Simulation summary

According to HSE06, Ge3PtSr (I4mm) has a density of states within about 0.2 eV of the Fermi level of 0.285 states/eV per atom.
According to HSE06, GeRuTi (P-62m) has a density of states within about 0.2 eV of the Fermi level of 0.419 states/eV per atom.
According to r²SCAN, FeTa2 (P-3m1) (at 2.5 GPa) has a density of states within about 0.2 eV of the Fermi level of 0.417 states/eV per atom.
According to PBEsol, Mg2AgZn2Hg (C2/m) (+0.75% biaxial strain in the (001) plane) has a density of states within about 0.2 eV of the Fermi level of 0.270 states/eV per atom and a mean in-plane stress, positive in tension of 1.149 GPa.
At the HISS level, Cu2MnPt (I4/mmm) shows a density of states within about 0.2 eV of the Fermi level of 0.246 states/eV per atom, a spin polarisation near the Fermi level of -22.97 % and a largest spin moment on one atom of 4.472 μB.
According to PBEsol, La2P2PdPt (P-6m2) has a density of states within about 0.2 eV of the Fermi level of 0.363 states/eV per atom, a shear modulus (Hill average) of 48.91 GPa, a Young's modulus (Hill average) of 129.2 GPa, an elastic constant C11 of 216.2 GPa, an elastic constant C12 of 108.5 GPa and an elastic constant C13 of 80.24 GPa.
According to r²SCAN, Hf6N2O (P-31m) has a density of states within about 0.2 eV of the Fermi level of 0.631 states/eV per atom.
According to optB86b-vdW, WAs2 (C2/m) (+1% biaxial strain in the (001) plane, other dimensions held) has a density of states within about 0.2 eV of the Fermi level of 0.412 states/eV per atom.
At the r²SCAN level, Ti3AuZn2 (P4mm) shows a density of states within about 0.2 eV of the Fermi level of 0.552 states/eV per atom, a shear modulus (Hill average) of 46.96 GPa, a Young's modulus (Hill average) of 126.0 GPa, an elastic constant C11 of 156.8 GPa, an elastic constant C12 of 120.4 GPa and an elastic constant C13 of 124.5 GPa.
According to r²SCAN+SOC, Sn2GeSi2 (R-3m) (-1.6% biaxial strain in the (0001) plane) has a density of states within about 0.2 eV of the Fermi level of 0.126 states/eV per atom, an energy relative to the unstrained cell of 5.738 meV/atom and a mean in-plane stress, positive in tension of -2.181 GPa.
According to PBEsol, gamma′-tetracobalt nitride (+2% uniaxial strain along [111]) has a density of states within about 0.2 eV of the Fermi level of 1.323 states/eV per atom, a spin polarisation near the Fermi level of -78.82 %, a largest spin moment on one atom of 1.931 μB, an energy relative to the unstrained cell of 2.878 meV/atom and a uniaxial stress, positive in tension of 4.629 GPa. Experimentally, Co4N (Pm-3m) has an ordered moment of 1.75 μB (film, for Co, 17 K, polarised neutron reflectivity at 0.5 T).
At the r²SCAN level, STeTi (P-3m1) (-1.5% biaxial strain in the (0001) plane) shows a density of states within about 0.2 eV of the Fermi level of 0.418 states/eV per atom.
At the rSCAN level, CrTiV2 (P4/mmm) shows a density of states within about 0.2 eV of the Fermi level of 1.494 states/eV per atom and a mean Fermi velocity of 2.919 10⁵ m/s.
At the SCAN+rVV10 level, AlIr2Mo (P4/mmm) shows a density of states within about 0.2 eV of the Fermi level of 0.234 states/eV per atom and a mean Fermi velocity of 8.476 10⁵ m/s.
According to r²SCAN, Al3CuGe2Mg3 (P-62m) has a density of states within about 0.2 eV of the Fermi level of 0.276 states/eV per atom.
According to r²SCAN, Sb3Al2PAs4 (R3m) has a density of states within about 0.2 eV of the Fermi level of 0.326 states/eV per atom.